First-principles data

Formula, Space group, Case, Method, Remark, Result, expt.
Ni2Rb3KO4, Amm2, -2.4% biaxial strain in the (001) plane, WC, -, highest spin magnetic moment among all atomic sites 1.187 μB, -
V5BGe3, P63/mcm, -, DFT (PBE), -, highest spin magnetic moment among all atomic sites 0.000 μB, -
VNbO4, Pc, +1.6% biaxial strain in the (001) plane, HSEsol, -, highest spin magnetic moment among all atomic sites 1.805 μB, -
NaCrSe2, R-3m, "+3% biaxial strain in the (0001) plane, other dimensions held", DFT (r2SCAN), -, highest spin magnetic moment among all atomic sites 3.237 μB; mean in-plane normal stress in the tension-positive convention 3.887 GPa, "unstrained NaCrSe2 (R-3m): ordered moment = 2.3 μB (for Cr, neutron diffraction)"
WNiO4, P2/c, "+3% uniaxial strain along [100], other dimensions held", B3LYP, not the ground state, highest spin magnetic moment among all atomic sites 1.698 μB, "WNiO4 (P2/c): ordered moment = 2.25 μB (for Ni, by neutron diffraction, on a single crystal)"
V4Ba5LiO15, P1, -, DFT (r2SCAN), -, highest spin magnetic moment among all atomic sites 0.950 μB, -
W2VTlO8, Imma, -, PBE+U, -, highest spin magnetic moment among all atomic sites 1.860 μB, -
Zr3EuO4F6, Fm-3m, -, PBE+U, -, highest spin magnetic moment among all atomic sites 6.740 μB, -
CoLi8O6, P63cm, -, DFT (PBEsol), -, highest spin magnetic moment among all atomic sites 2.993 μB, -
FeZnLiF6, P-31c, -, PBE+U, -, highest spin magnetic moment among all atomic sites 4.420 μB, -
Ba4FeNiO8, Pc, +2.25% biaxial strain in the (001) plane, r²SCAN+rVV10, -, highest spin magnetic moment among all atomic sites 2.819 μB, -
Co11V6La2, R-3m, -, DFT (PBE), -, highest spin magnetic moment among all atomic sites 1.670 μB, -
MnSiN2, Cm, "-4.5% uniaxial strain along [001], other dimensions held", DFT (PBEsol), -, highest spin magnetic moment among all atomic sites 1.679 μB; total energy per atom referenced to zero strain 33.98 meV/atom; uniaxial normal stress (compression negative) -26.59 GPa, -
TiBr3, -, "sheet, +0.75% biaxial strain in its plane", hybrid DFT (HSE06), -, highest spin magnetic moment among all atomic sites 0.925 μB, -
CrLiF5, P21/c, -, DFT (r2SCAN), -, highest spin magnetic moment among all atomic sites 1.950 μB, -
SnAl22Eu6, Fm-3m, -, PBE+U, -, highest spin magnetic moment among all atomic sites 6.750 μB, -
ZrNiNaF7, Cmcm, -, DFT (r2SCAN), -, highest spin magnetic moment among all atomic sites 1.790 μB, -
PrCd3, R-3m, -, DFT (LDA), -, highest spin magnetic moment among all atomic sites 2.211 μB, -
perovskite CoKF3, Pm-3m, -, DFT (r2SCAN), -, highest spin magnetic moment among all atomic sites 2.693 μB, "ordered moment = 3.3 μB (perovskite, for Co)"
G-phase Ni16Zr6Si7, -, -, DFT (PBE), -, highest spin magnetic moment among all atomic sites 0.000 μB, -
AuMnAs, P4/nmm, -, DFT (PBE), not the ground state, highest spin magnetic moment among all atomic sites 3.533 μB, -
V2InTlO8, P-1, -, PBE+U, -, highest spin magnetic moment among all atomic sites 0.000 μB, -
MnCdTe2, P3m1, at 1.5 GPa, revPBE+U, -, highest spin magnetic moment among all atomic sites 4.608 μB, -
CrOsO4, C2/m, -, PBE+U, -, highest spin magnetic moment among all atomic sites 2.810 μB, -